Calculated properties

crystal; space group; case; functional; remark; result; experimental value
CaH₂O₂; -; freestanding sheet; HSE06@PBE; -; computed energy band gap 5.4 eV; -
PbBr₂; Cmce; +2% biaxial strain in the (001) plane; PBE0@PBE; -; computed lowest direct bandgap 4.152 eV; unstrained PbBr2 (Pnma): band gap = 4.1 eV (8 K, two-photon excitation spectroscopy)
3R-WS₂; -; -0.75% biaxial strain in the (0001) plane; r2SCAN+D3(BJ); -; "directionally averaged hole effective mass (harmonic mean) 0.671 m_0; energy difference ΔE with respect to the unstrained lattice 2.001 meV per atom; average in-plane stress (σxx + σyy)/2 (tensile > 0) -2.403 GPa"; WS2 (single layer, P63/mmc): hole mass = 0.4 m_e (monolayer, film, 110 K, ARPES)
Fe; Fm3̄m; -; DFT (PBE); doubtful; "density of states within about 0.2 eV of the Fermi energy 1.734 states/eV per atom; Fermi-surface average of vF 3.558 10⁵ m/s; G_Hill 173.6 GPa; VRH Young's modulus 432.7 GPa; C11 423.6 GPa; C12 214.3 GPa"; "Fe (Im-3m): shear modulus = 81.6 GPa (293 K, soft); Fe (α, Im-3m): Young's modulus = 210 GPa (293 K)"
Fe4Co5Pd; Cmmm; -; DFT (PBEsol); -; "density of states within about 0.2 eV of the Fermi energy 0.942 states/eV per atom; spin polarization near the Fermi level -63.20 %; maximum site-projected spin moment 2.587 μB"; -
Ti₃NbO₈; Immm; -1% biaxial strain in the (001) plane; GFN1-xTB (tight binding); -; volume 9 Å^3/atom; -
zinc blende Sn₀.₅Ge₀.₅; -; at 4 GPa; DFT (PBE); doubtful; density of states within about 0.2 eV of the Fermi energy 0.031 states/eV per atom; -
CaF2-type NiSi₂; -; -; DFT (LDA); -; "density of states within about 0.2 eV of the Fermi energy 0.291 states/eV per atom; Fermi-surface average of vF 6.616 10⁵ m/s; G_Hill 54.93 GPa; VRH Young's modulus 148.5 GPa; C11 210.0 GPa; C12 146.2 GPa"; -
stannite HgCu₂GeS₄; -; -; PBE+rVV10L; doubtful: the gap is so narrow that the bands may be crossed or inverted; computed lowest direct bandgap 0.061 eV; HgCu2GeS4 (high-temperature orthorhombic, Pmn21): band gap = 1.6 eV
PbZnS2; P-6m2; -; DFT (LDA); -; lowest zone-center optical phonon frequency (negative if imaginary) -106.6 cm⁻¹; -
CSi₂N₄; P2₁/m; -; GFN1-xTB (tight binding); -; lowest zone-center optical phonon frequency (negative if imaginary) 170.0 cm⁻¹; -
WZrN₂; P3̄m1; -; DFT (PBEsol); doubtful; Fermi-surface average of vF 3.605 10⁵ m/s; -
PtHfS₂Te₂; Pm; +2% biaxial strain in the (001) plane; rev-vdW-DF2; -; volume 24 Å^3/atom; -
ordered InP₀.₈Sb₀.₂; R3m; -2% biaxial strain in the (11-20) plane; PET-OMat-S (machine-learned potential); -; volume 28 Å^3/atom; -
InSb3SeTe5; Pm; -; PET-OMat-S+D3(BJ) (machine-learned potential); -; volume 30 Å^3/atom; -
rock salt BaS; -; -; DFT (PBE); -; directionally averaged hole effective mass (harmonic mean) 0.576 m_0; -
Bi₂Ni; P31m; -; WC; -; computed energy band gap 0.0 eV; -
CrSSe; P3m1; +1% biaxial strain in the (0001) plane; DFT (PBEsol); -; net magnetic moment μ 0.7 μB per atom; -
ordered Sc₀.₂₅Ga₀.₂₅Al₀.₅N; Cm; -; DFT (PBEsol); -; "a-axis length 11.74 angstrom; b-axis lattice constant 3.220 angstrom; c lattice constant 5.584 angstrom; theoretical density 4.018 g cm⁻³; mean nearest-neighbor separation 1.922 angstrom; β angle of the conventional unit cell 118.4 °"; -
In4TeSeS2; P3m1; -; PBE0; -; computed energy band gap 1.5 eV; -
In2GaAlN4; Pc; -0.8% biaxial strain in the (001) plane; DFT (PBE); -; computed lowest direct bandgap 0.822 eV; -
ordered AlAs₀.₅Sb₀.₅; P4̄m2; +2% uniaxial strain along [110], other dimensions held; DFT (PBE); -; computed energy band gap 0.7 eV; -
ordered HgS₀.₅Se₀.₅; P4/mmm; -; SevenNet-0 (machine-learned potential); without LO-TO splitting; highest-frequency Γ mode without LO–TO splitting 174 cm⁻¹; -
Cs2AgTaS4; Fddd; +2% uniaxial strain along [001]; DFT (PBEsol); -; "longest Ta bond length in the first coordination shell 2.290 angstrom; avg. transverse strain εT -0.418 %"; -
NiNa₂As₂; Cmcm; -; MACE-MPA-0 (machine-learned potential); without LO-TO splitting; highest-frequency Γ mode without LO–TO splitting 297 cm⁻¹; -
TaGeSi; Cm; -; PW91; -; computed energy band gap 0.0 eV; TaGeSi (phase not stated): band gap = 0 eV (metallic, no gap)
NiCoSi; F4̄3m; -; DFT (PBEsol); -; "theoretical density 6.539 g cm⁻³; mean nearest-neighbor separation 2.291 angstrom; a-axis length 5.290 angstrom; avg. NN distance at the Co site (4 neighbors) 2.291 angstrom"; -
WMoO6; P21; -; PW91; -; volume 14 Å^3/atom; -
SnSi4Ge5; I-4m2; -; DFT (LDA); doubtful: the gap is so narrow that the bands may be inverted; directionally averaged hole effective mass (harmonic mean) 0.139 m_0; -
ordered AlP₀.₅Sb₀.₅; R3m; +1% biaxial strain in the (0001) plane; revTPSS; -; lowest zone-center optical phonon frequency (negative if imaginary) 70.08 cm⁻¹; -
ordered CeAlGe₀.₅Si₀.₅; Imm2; -1% uniaxial strain along [001]; DFT (PBE); -; "density of states within about 0.2 eV of the Fermi energy 2.238 states/eV per atom; spin polarization near the Fermi level 79.00 %; maximum site-projected spin moment 0.714 μB; energy difference ΔE with respect to the unstrained lattice 0.918 meV per atom; applied uniaxial stress (σ > 0 for tension) -1.288 GPa"; -
VOF; P2₁/c; +1% uniaxial strain along [001]; DFT (PBEsol); -; net magnetic moment μ 0.7 μB per atom; -